Formula & Space group & Case & Theory & Remark & Result & experimental value \\
\hline
RuFeY₂C₂ & Pmmm, no. 47 & - & DFT-r2SCAN & - & shear modulus 65 GPa; Young's modulus 168 GPa & - \\
thortveitite-type In₂Si₂O₇ & - & - & DFT-r2SCAN & - & density 5.01 g/cm³; energy above competing phases -22 meV/atom; cohesive energy 5.60 eV/atom & density 5112 kg/m³ \\
Wadsley–Roth VNb₉O₂₅ & - & gap: HSE06, wavelength: 589, thickness: 500 & r2SCAN with independent particles and HSE06's gap, at 589 nm & - & refractive index at 589 nm, if that lies below the direct gap 2.31; birefringence at 589 nm, if that lies below the direct gap 0.057 & - \\
PtSrAs₂O₅ & Cmc2₁, no. 36 & - & DFT-r2SCAN & - & energy of formation -1.70 eV/atom & - \\
Sr2V2O5 & Ama2 & - & a test of r2SCAN+U's magnetic order (no splitting calculated) & not an altermagnet, but too close in energy to one to be ranked & mean altermagnetic splitting in HSE06 0.000 eV & - \\
Au₅SbS₄ & P1̄, no. 2 & - & r2SCAN+rVV10 & - & density 8.90 g/cm³; energy above competing phases 62 meV/atom; cohesive energy 3.48 eV/atom & - \\
MnNb₃P₄ & P6̄m2, no. 187 & - & r2SCAN+rVV10 & the magnetic order is undecided & largest atomic moment 3.01 μB; magnetisation 0.29 T; size of the spin polarisation at Fermi level 12 %; lead of parallel spins over the best other order 0.0 meV per magnetic atom & - \\
Cu₂Mn₅LiKAs₅ & P4/nmm, no. 129 & - & DFT-r2SCAN & - & shear modulus 21 GPa; Young's modulus 54 GPa & - \\
TiLiSCl₃ & P2/m, no. 10 & - & rev-vdW-DF2 & - & net moment 0.00 μB/atom & - \\
Be₂Sc₂C₂S & P6₃/mmc, no. 194 & - & DFT-r2SCAN & - & bulk modulus 153 GPa & - \\
Fe₂O₃ & Imma, no. 74 & - & r2SCAN+U & - & volume 11.1 Å³/atom & Fe2O3 (R-3c): volume 10.04 Å³/atom (diffraction) \\
LiV6OF23 & P1 & - & r2SCAN+U+rVV10 & - & density 3.38 g/cm³; energy above competing phases 34 meV/atom & - \\